r²SCAN+rVV10 predicts that tetragonal CsAg4InSnAs4Se12 (space group No. 82) has a V/N of 28 Å^3/atom.
r²SCAN+rVV10 predicts that La8Mg2P3S6 (space group P-3m1) has a V/N of 26 Å^3/atom.
HSE06 predicts that ZnGaNbW2O8 (space group Cmc21) has a V/N of 11 Å^3/atom.
r2SCAN gives Heusler Co2ZrSn (space group No. 225) a V/N of 15 Å^3/atom. Measurements on Co2ZrSn (Fm-3m) find a volume of 15.13 Å³/atom (diffraction).
r2SCAN predicts that tetragonal MnGe2O6 (space group No. 136) has a V/N of 9 Å^3/atom.
r2SCAN predicts that PdBe2 (space group P-62m) has a V/N of 11 Å^3/atom.
r2SCAN gives Mg5Al6O14 (space group P-1) a V/N of 9 Å^3/atom.
r2SCAN gives triclinic HgSnF6 (space group No. 2) a V/N of 13 Å^3/atom.
r²SCAN+U gives orthorhombic Ag2NiTeO6 (space group No. 74) a V/N of 12 Å^3/atom.
r²SCAN+U+rVV10 gives monoclinic W2HCl5 (space group No. 8) a V/N of 22 Å^3/atom.
PBEsol predicts that trigonal Sc4CON2 (space group No. 164) has a V/N of 11 Å^3/atom.
r2SCAN gives tetragonal Al12W5N13 (space group No. 119) a V/N of 11 Å^3/atom.
r2SCAN gives La4Ge3 (space group I-43d) a V/N of 30 Å^3/atom.
r2SCAN predicts that monoclinic TiSnO4 (space group No. 7) has a V/N of 11 Å^3/atom.
r²SCANh predicts that monoclinic LiInSnGeN4 (space group No. 7) has a V/N of 13 Å^3/atom.
r²SCAN+U gives Ba3WO6 (space group P-1) a V/N of 17 Å^3/atom.